Calculated properties

Cr2 Hf1 N5 Ti2 in R-3m, #166 by PBEsol (remark: not the ground state) → a-axis lattice constant 3.035 angstrom, c-axis lattice parameter 35.19 angstrom, volumetric mass density 7.956 g/cm³, average nearest-neighbour interatomic distance 2.087 angstrom
Al2 Hf6 N1 P1 in C2/m, #12 by PBEsol → calculated band gap 0.00 eV
F6 Sn1 Ti1 in Fm-3m, #225 by SevenNet-0 (machine-learned potential) → cell volume per atom 19.9 Å³ per atom
S2 V1 Zr1 in Pmma, #51 by r2SCAN → magnetic moment 0.44 μB per atom
Mn2 Ni9 Sb1 in P4/mmm, #123 by PBEsol → magnetic moment 0.82 μB per atom
yttrium pyrosilicate (Y2Si2O7) in Fd-3m, #227, +0.5% strain applied along the [110] axis by mTASK (remark: doubtful) → hole effective mass m_h* harmonically averaged over directions 1.570 m_e
Se3 Sn2 Sr1 in Immm, #71 by HSE06 → cell volume per atom 28.6 Å³ per atom
rock-salt neptunium monotelluride by HSE06 → density of electronic states g(E) within roughly 0.2 eV on either side of the Fermi level 1.647 states/eV per atom, spin polarization around the Fermi energy 80.57 %, largest atomic spin magnetic moment 3.993 μB
Sr2PtGe in R3m by HSE06 → bulk modulus 22 GPa
C7H3F2N in P2_1/m, #11, at p = 3 GPa by GW (G0W0@PBE) → calculated minimum direct energy gap 5.459 eV
Cu2 In1 Sc2 in P4/mbm, #127 by r2SCAN → E_f -0.42 eV per atom
As1 Sc1 Ti2 in Cmcm, #63, with the lattice vectors of ScZr2As by PBEsol → Debye characteristic temperature from elastic data 370.7 K
L21 ScCo2Sn by HSE06 → density of electronic states g(E) within roughly 0.4 eV on either side of the Fermi level 0.612 states/eV per atom, spin polarization around the Fermi energy -51.16 %, largest atomic spin magnetic moment 1.519 μB [lab value: ordered moment = 0.55 μB (for Co, magnetization at 5 K)]
Al4 Ba1 S7 in C2/c, #15 by MACE-MPA-0 (machine-learned potential) → lowest zone-center optical phonon frequency (negative if imaginary) 34.97 1/cm
Fe3 In3 Mn2 in Pmmm, #47 by r2SCAN → magnetic moment 1.89 μB per atom
Ag2 Au6 Mn1 in C2/m, #12, +1.2% isotropic strain within the (100) plane by HSE06 → magnetic moment 0.52 μB per atom